Task: estimate the HSE06 hybrid DFT result for Y3ScO6 [R-3] (biaxial ε_∥ = +1.5%, (10-10) plane).
Answer: computed E_gap 6.1 eV

Task: estimate the HSE06 hybrid DFT result for SrMg2Cu2 [I4/mmm].
Answer: computed E_gap 0.0 eV

Task: estimate the evGW0@PBEsol result for Na3TaF8 [C2/c] (at 6 GPa).
Answer: computed E_gap 10.2 eV

Task: estimate the WC result for TiRu3Al5 [Imm2].
Answer: computed E_gap 0.0 eV

Task: estimate the r2SCAN-L result for D024 TiPt3 (biaxial ε_∥ = +1%, (0001) plane).
Answer: computed E_gap 0.0 eV

Q: What does r2SCAN0 give for SiGe [P63mc]?
A: The computed E_gap is 1.9 eV.
In the lab, Si0.5Ge0.5 (alloy, amorphous) shows an optical gap of 1.43 eV (film, hydrogenated a-Si,Ge:H, about 50 at.% Ge, magnetron sputtered, Tauc plot).

Q: What does rMS-RPBEl give for PbV2O6 [P-31m]?
A: The computed E_gap is 0.5 eV.
When PbV2O6 (Pnma) is measured, the band gap is 2.6 eV.

Q: What does evGW0@PBEsol give for SrSn3Ti4O12 [Amm2] (under 8 GPa pressure)?
A: The computed E_gap is 3.0 eV.

Q: What does DFT-LDA give for Ti2Si2MoC5 [P3m1] (P3m1 order with 12% unlike pairs)?
A: The computed E_gap is 0.0 eV.

Task: estimate the DFT-LDA result for Ag5Pd3Al [Imm2].
Answer: computed E_gap 0.0 eV

Task: estimate the r2SCAN meta-GGA result for AuInSnTe4 [I-4] (in the AgInSnTe4 lattice).
Answer: computed E_gap 0.5 eV

Task: estimate the PBEsol+SOC result for InAl5P2As4 [P3m1] (biaxial ε_∥ = -1.5%, (0001) plane).
Answer: computed E_gap 0.3 eV

Q: What does rVV10 give for C18H12ClN3O3 [P-1] (remark: doubtful: the cell isn't fully relaxed)?
A: The computed E_gap is 2.1 eV.

Q: What does DFT-LDA give for α-As2Te3 [C2/m] (-2.4% biaxial strain in the (100) plane)?
A: The computed E_gap is 0.3 eV.
Measurements on unstrained As2Te3 (monoclinic, C2/m) find a band gap of 1.0 eV (0 K).

Task: estimate the GGA-PBEsol result for HfTaCr2C4 [R-3m].
Answer: computed E_gap 0.0 eV

Task: estimate the HSE06 hybrid DFT result for MnTiF6 [P-1] (-3% biaxial strain in the (010) plane).
Answer: computed E_gap 3.4 eV

Q: What does GGA-PBEsol give for CsVN2 [Fd-3m] (+1% uniaxial strain along [110], other dimensions held)?
A: The computed E_gap is 0.5 eV.

Q: What does rev-vdW-DF2 give for TaTi7N4 [P3m1]?
A: The computed E_gap is 0.0 eV.

Task: estimate the GGA-PBEsol result for AgGa6Sn [Cmmm] (atomic ordering with P4/mmm symmetry).
Answer: computed E_gap 0.0 eV

Task: estimate the GW (G₀W₀@r2SCAN) result for C16H11IO [P1].
Answer: computed E_gap 4.1 eV

Q: What does WC give for Ti4Ga2GeC [P-3m1]?
A: The computed E_gap is 0.0 eV.

Q: What does GLLB-SC give for BePbN2 [I-42d] (in the BeGeN2 lattice)?
A: The computed E_gap is 1.2 eV.

Q: What does HSE06 hybrid DFT give for CoAl2Sn2 [C2/m]?
A: The computed E_gap is 0.0 eV.

Q: What does PBEsol+D3 give for S2I [C2/m]?
A: The computed E_gap is 0.5 eV.